First-principles data

1. InI, sheet: GGA-PBE ionisation energy 4.88 eV
2. VHfC (P3m1): MACE-MPA-0 (machine-learned potential) GH 63.49 GPa, Young's modulus (Voigt–Reuss–Hill average) 166.9 GPa, C11 277.4 GPa, C12 75.77 GPa, C13 86.51 GPa, C33 296.5 GPa
3. Mn2Ba2Sb2O (P63/mmc): AM05 computed electronic band gap 0.00 eV [observed: band gap = 0.59 eV (single crystal, transport gap)]
4. SnCu (P4/mmm): GGA-PBE (remark: doubtful) average electron speed at the Fermi level 11.71 10⁵ m/s
5. Zn3CdS4 (Pm), -0.8% biaxial strain in the (100) plane: GGA-PBEsol (remark: without LO-TO splitting) highest Γ-point phonon frequency 345 cm-1
6. t-zirconia: PW91 computed electronic band gap 4.06 eV [observed: band gap = 5.8 eV (tetragonal)]
7. SnZnO2 (P4mm): DFT-LDA (remark: doubtful) electron effective mass m* 0.34 mₑ
8. Pb5S3Te2 (I4/mmm), +1.5% biaxial strain in the (110) plane, other dimensions held: rev-vdW-DF2 energy relative to the unstrained structure 5.081 meV per atom, mean biaxial stress (tension positive) 1.665 GPa
9. Sn2HgPb2Te5 (P4mm): r²SCAN volume per atom 31.8 A^3/atom
10. δ′-Ti2N (I41/amd), -1.5% biaxial strain in the (001) plane: GGA-PBE a-axis lattice constant 4.086 Å, lattice constant c 8.951 Å, density 4.877 g/cm^3, mean NN distance 2.051 Å, minimum distance from N to its nearest neighbors 2.051 Å, distance from N to its farthest first-shell neighbor 2.064 Å [observed: unstrained Ti2N (P42/mnm): density = 4.913 g/cm³ (X-ray density); unstrained Ti2N (α, tetragonal, I41/amd): a = 4.14, c = 8.805 Å]
11. W2VSi6 (Fmmm): GGA-PBE volume per atom 13.5 A^3/atom
12. alpha-silicon nitride (P31c), -1% biaxial strain in the (11-20) plane: GGA-PBEsol volume per atom 10.4 A^3/atom [observed: unstrained Si3N4 (P31c): volume = 10.49 Å³/atom (diffraction)]
13. CrB2O4F (P32): PBE+U formation energy -2.58 eV/atom
14. Al3P2As (P3m1): SevenNet-0 (machine-learned potential) GH 35.03 GPa, Young's modulus (Voigt–Reuss–Hill average) 92.18 GPa, C11 134.0 GPa, C12 59.74 GPa, C13 53.76 GPa, C33 147.8 GPa
15. Al2PSb (R3m), +1.6% biaxial strain in the (0001) plane, other dimensions held: GGA-PBE lowest optical phonon frequency at Γ (imaginary shown as negative) 79.60 cm-1
16. double perovskite TiCa2SiO6: GGA-PBEsol computed electronic band gap 2.50 eV
17. gamma-cesium tin bromide: LAK electron effective mass m* 0.67 mₑ
18. Mo2Co2NiSi4 (P3m1), +3% biaxial strain in the (0001) plane: revPBE (remark: doubtful: the k-mesh, or the interpolation on it, may be too coarse) average DOS within approximately ±0.2 eV of the Fermi level 0.649 states/eV per atom
19. Sc2Ge2Te5 (P-3m1): DFT-LDA (remark: without LO-TO splitting) highest Γ-point phonon frequency 248 cm-1
20. ScInSn (F-43m): r²SCAN volume per atom 27.2 A^3/atom
21. Ni5Pt (Cmmm): GGA-PBE magnetic moment per atom 0.60 μB per atom
22. MoSi2C3 (Imm2), -0.75% uniaxial strain along [100]: r²SCAN average DOS within approximately ±0.2 eV of the Fermi level 0.366 states/eV per atom
23. Sr6CN2Te (P4/mmm), at 2 GPa: GGA-PBEsol ΔV/V0 -3.772 %
24. Nb2LiNaO6 (R3): GGA-PBEsol lowest optical phonon frequency at Γ (imaginary shown as negative) 125.8 cm-1, average high-frequency dielectric constant 5.366, zero-frequency electronic refractive index (directional average) 2.317, optical anisotropy Δn (ne − no) -0.058